Simulation summary

At the PET-OMAD-S (machine-learned potential) level, Ag4AsI (space group I4/mmm) shows a formation energy per atom of 0.29 eV per atom.
According to DFT-PBEsol, Ba2SrTi3O9 (space group #65) has a formation energy per atom of -3.27 eV per atom.
At the PBE+U level, Na2MnFeO3 (space group P212121) shows a formation energy per atom of -1.66 eV per atom.
According to SevenNet-0+D3(BJ) (machine-learned potential), Pb2ZrSnO6 (space group #8) has a formation energy per atom of -2.03 eV per atom.
At the DFT-r2SCAN level, ordered Hf0.5Ti0.5O2 (space group #166) (remark: doubtful: it includes the strain energy of another functional's geometry) shows a formation energy per atom of -3.43 eV per atom. As measured, HfTiO4 (orthorhombic alpha-PbO2 type, disordered, Pbcn) has a formation enthalpy of -2034 kJ/mol (powder, 298 K, oxide-melt solution calorimetry with tabulated oxide enthalpies).
According to DFT-PBE, Ti3TaSi8 (space group Cm) has a formation energy per atom of -0.50 eV per atom.
According to MACE-MPA-0 (machine-learned potential), HfTiS4 (space group P21/m) has a formation energy per atom of -1.31 eV per atom.
At the DFT (LDA) level, Sc6Se2Te7 (space group C2/m) (remark: doubtful: it includes the strain energy of another functional's geometry) shows a formation energy per atom of -1.28 eV per atom.
At the PW91 level, GeGa2Te4 (space group #119) (remark: doubtful: it includes the strain energy of another functional's geometry) shows a formation energy per atom of -0.06 eV per atom.
At the PET-OMat-S (machine-learned potential) level, Cr2BiBr2I (space group Pmm2) (remark: doubtful: it includes the strain energy of another functional's geometry) shows a formation energy per atom of -0.31 eV per atom.
At the SevenNet-0+D3(BJ) (machine-learned potential) level, ordered PbHf0.5Ti0.5O3 (space group #14) shows a formation energy per atom of -2.53 eV per atom.
According to DFT-PBE, NbSn3S8 (space group #187) (remark: doubtful: it includes the strain energy of another functional's geometry) has a formation energy per atom of -0.25 eV per atom.
At the DFT-PBEsol level, molybdenum monophosphide (MoP) (space group #109) shows a formation energy per atom of -0.71 eV per atom.
At the PW91 level, Sr2SnZrO6 (space group P4/mmm) shows a formation energy per atom of -2.80 eV per atom.
According to MACE-MPA-0 (machine-learned potential), W6IrPt (space group #123) has a formation energy per atom of 0.02 eV per atom.
According to revTPSS, Cs2NaAlH6 (space group #225) has a formation energy per atom of -0.33 eV per atom.
At the DFT-PBE level, TiMoSe4 (space group #10) (remark: doubtful: it includes the strain energy of another functional's geometry) shows a formation energy per atom of -0.76 eV per atom.
At the DFT-r2SCAN level, Cd4Mg2S5Te (space group P3m1) (remark: doubtful: it includes the strain energy of another functional's geometry) shows a formation energy per atom of -0.97 eV per atom.
At the PET-OMat-S (machine-learned potential) level, PtPdNi2Ge4 (space group #6) shows a formation energy per atom of -0.34 eV per atom.
At the DFT-PBE level, zinc metasilicate ilmenite shows a formation energy per atom of -2.11 eV per atom. Measurements on ZnSiO3 (phase not stated) find a formation enthalpy of -294.6 kcal/mol (298 K).
According to PBE+U, RbMnHfF7 (space group Cmcm) has a formation energy per atom of -3.66 eV per atom.
At the DFT-PBEsol level, ZrSiC2 (space group #8) shows a formation energy per atom of -0.01 eV per atom.
At the PW91 level, monoclinic Sr2CaWO6 (remark: doubtful: it includes the strain energy of another functional's geometry) shows a formation energy per atom of -2.86 eV per atom.
At the DFT-PBEsol level, ZrTa2Nb2N5 (space group #139) shows a formation energy per atom of -1.30 eV per atom.